1. ZrHfPb₂O₆ (R3m), under uniaxial strain of -0.5% in the [11-20] direction: GGA-PBEsol (remark: doubtful) direction-averaged hole mass mh (harmonic mean) 0.832 m_0
2. WMoO6, sheet, +1.5% uniaxial strain along a shortest lattice vector: rev-vdW-DF2 direction-averaged hole mass mh (harmonic mean) 1.137 m_0, strain energy 2.190 meV per atom, uniaxial stress (tension positive) 2.604 N/m
3. InGa3Se3S (P3m1), at 2 GPa: PBE+D3 direction-averaged hole mass mh (harmonic mean) 0.214 m_0
4. MnLi₂F₆ (P4₂/mnm), (001) biaxial strain, ε = -2.4%: GGA-PBEsol (remark: doubtful) direction-averaged hole mass mh (harmonic mean) 6.610 m_0
5. HfSiGeO₆ (P2): TPSS (remark: doubtful) direction-averaged hole mass mh (harmonic mean) 2.598 m_0
6. vacancy-ordered double perovskite SnRb₂Cl₆, under uniaxial strain of -1.5% in the [110] direction: GGA-PBEsol (remark: doubtful) direction-averaged hole mass mh (harmonic mean) 1.412 m_0
7. ScTaO4 (Cmmm): GGA-PBEsol direction-averaged hole mass mh (harmonic mean) 2.111 m_0, polycrystalline shear modulus in the Voigt-Reuss-Hill approximation 95.19 GPa, Young's modulus (Voigt–Reuss–Hill average) 247.0 GPa, Poisson's ratio νH in the Hill approximation 0.297, polycrystalline longitudinal sound velocity 6.978 km s⁻¹
8. CrYO₃ (Pnma), biaxially strained by +2% in the (100) plane, cell otherwise fixed: revTPSS (remark: not the ground state) direction-averaged hole mass mh (harmonic mean) 2.598 m_0, largest atomic spin magnetic moment 2.785 μ_B [measured: unstrained CrYO3 (orthorhombic perovskite, Pnma): ordered moment 2.45 μB (for Cr, 12 K, neutron powder diffraction)]
9. B₃Sb₂As (Imm2), (001) biaxial strain, ε = -1.5%: GGA-PBEsol direction-averaged hole mass mh (harmonic mean) 0.213 m_0, strain energy 5.766 meV per atom, mean in-plane stress σ∥ (positive = tensile) -3.802 GPa
10. LaSbSc₂O₆ (R32), pressure: 4 GPa: GGA-PBEsol direction-averaged hole mass mh (harmonic mean) 1.374 m_0
11. monoclinic NbAlO₄ (C2/m), in the GaNbO₄ lattice: LDA (remark: doubtful) direction-averaged hole mass mh (harmonic mean) 3.123 m_0
12. Rb₂GeSe₃ (C2/m), (001) biaxial strain, ε = +1.5%: LDA direction-averaged hole mass mh (harmonic mean) 1.708 m_0
13. La2GaAlO6 (P4/mmm), at 2.5 GPa: GGA-PBEsol (remark: doubtful) direction-averaged hole mass mh (harmonic mean) 0.884 m_0
14. ZrHf₃O₈ (P-4m2), (100) biaxial strain, ε = -2%: r²SCAN (remark: doubtful) direction-averaged hole mass mh (harmonic mean) 1.704 m_0
15. Ga₂PAs (P-4m2), (100) biaxial strain, ε = -0.5%: GGA-PBE direction-averaged hole mass mh (harmonic mean) 0.123 m_0, strain energy 0.578 meV per atom, mean in-plane stress σ∥ (positive = tensile) -0.781 GPa
16. HfSiC₂ (R3m): optB88-vdW (remark: doubtful) direction-averaged hole mass mh (harmonic mean) 1.280 m_0
17. Sn₂ZnO₃, 2D sheet: GGA-PBE direction-averaged hole mass mh (harmonic mean) 4.925 m_0
18. Zr₂Pb₄Sb₂O₁₃ (Imm2): GLLB-SC (remark: doubtful) direction-averaged hole mass mh (harmonic mean) 1.204 m_0
19. Cd₂MgS₃ (P6₃mc), (10-10) biaxial strain, ε = +1%: LDA direction-averaged hole mass mh (harmonic mean) 0.388 m_0, strain energy 1.231 meV per atom, mean in-plane stress σ∥ (positive = tensile) 0.807 GPa
20. SnGeO₄ (P2/c), (001) biaxial strain, ε = +2%: GGA-PBE (remark: doubtful) direction-averaged hole mass mh (harmonic mean) 3.158 m_0
21. GaInS₂ (P-6m2): LDA direction-averaged hole mass mh (harmonic mean) 0.305 m_0
22. InB₂AlP₄ (Amm2), under uniaxial strain of +2% in the [001] direction: r²SCAN direction-averaged hole mass mh (harmonic mean) 0.293 m_0, strain energy 3.862 meV per atom, uniaxial tensile stress (negative in compression) 3.775 GPa
23. Ga₃In₂AsN₄ (P1), under uniaxial strain of +1.6% in the [001] direction: GGA-PBE (remark: doubtful: the gap is so narrow that the bands may be inverted) direction-averaged hole mass mh (harmonic mean) 0.123 m_0
24. Al₂Zn₂CdO₆ (R3m): GGA-PBE direction-averaged hole mass mh (harmonic mean) 1.180 m_0